DFT-LDA predicts that FeW3Co2Ni2 in No. 35 has a magnetic moment per atom of 0.22 μ_B/atom.
optB88-vdW gives a nanosheet of MoSSe in No. 186 (3 layers) (remark: doubtful) an ionisation energy of 4.12 eV.
AM05 predicts that a neutral Li interstitial in CuAlTi2O6 in R3 (40-atom cell) has a net spin magnetization integrated over the cell of 1 Bohr magnetons and a max. atomic spin moment m_s of 0.206 Bohr magnetons.
DFT (PBE) gives Mg3Cd3S3TeSe2 in P31m a K_0 of 47 GPa.
DFT (PBE) gives a (110)-oriented half-Heusler MgPtSb surface (6.7 Å film) an electron work function of 4.31 eV.
DFT (PBE) predicts that the (10-10) surface of HfTa2C3 in P-3m1 (5.5 Å film) has an average nearest-neighbour interatomic distance of 2.045 angstrom, a film thickness t from the outermost nuclear positions of 4.341 angstrom and a shortest interatomic distance of 1.987 angstrom.
DFT (PBEsol) gives a (11-20)-oriented In3P2Sb surface in No. 156 (4.3 Å film) an average nearest-neighbour interatomic distance of 2.541 angstrom, a film thickness t from the outermost nuclear positions of 3.248 angstrom and a shortest interatomic distance of 2.486 angstrom.
DFT (PBEsol) gives Nb2HfO6 in No. 136 a formation energy per atom of -2.93 eV per atom.
PW91 predicts that a (110)-oriented FePtGa2 surface in No. 123 (8.4 Å film) (remark: doubtful) has an electron work function of 4.78 eV.
DFT (PBEsol) gives a (110) film of Ca (about 14 Å thick, with Mg for the outermost Ca) an electron work function of 3.37 eV.
PBE+D3 gives a neutral vacant S site (Va_{S}) (site 3 of 4) in MgZn3S4 in No. 156 (under +1% of biaxial strain in the (0001) plane, 32-atom cell) a calculated widest DOS gap near the Fermi level E_F of 1.948 eV and a calculated energy gap between occupied and unoccupied states of 1.948 eV. As measured, Zn0.75Mg0.25S (alloy, P63mc) has a band gap of 3.95 eV (film, 300 K, optical transmission).
DFT (PBEsol) gives a (001)-oriented Ta2WSi6 surface in No. 21 (13.0 Å film) an average nearest-neighbour interatomic distance of 2.542 angstrom, a film thickness t from the outermost nuclear positions of 10.99 angstrom and a shortest interatomic distance of 2.510 angstrom.
r2SCAN meta-GGA predicts that Sn substituting for Ti (Sn_{Ti}) in VTiCN in No. 160 (14.3% Sn) has a unit cell dimension a of 2.989 angstrom, a c-axis lattice parameter of 14.77 angstrom, a ⟨d⟩ from the doped site to its 6 NNs of 2.178 angstrom and a relative variation of the volume per atom of 2.499 %.
DFT-LDA gives MnCu2 in No. 164 a unit cell dimension a of 2.430 angstrom, a c-axis lattice parameter of 6.214 angstrom, a density of 9.509 g/cm³, an average nearest-neighbour interatomic distance of 2.430 angstrom and a shortest interatomic distance of 2.430 angstrom.
DFT (PBEsol) predicts that CuO in P63mc has a density of states N(E) averaged over approximately E_F ± 0.4 eV of 1.031 states/eV per atom.
DFT (PBE) predicts that Li3In in No. 225 has a formation energy per atom of -0.25 eV per atom.